Compound; Symmetry; Method; Result; experiment
NaClO₃; #198; HSE06+D3; "elastic stiffness constant C33 61.1 GPa; elastic stiffness constant C44 13.8 GPa; elastic stiffness constant C66 13.8 GPa"; C44 12 GPa (single crystal, diffuse X-ray scattering)
alpha-Rh₂O₃; -; revPBE; volume per atom 11.0 Å^3/atom; -
FeTe₂O₅Br; #14; HSEsol; volume per atom 16.4 Å^3/atom; volume 16.67 Å³/atom (291 K, diffraction)
C15 LaPt₂; -; RPBE; a 7.919 angstrom; a = 7.774 Å (diffraction)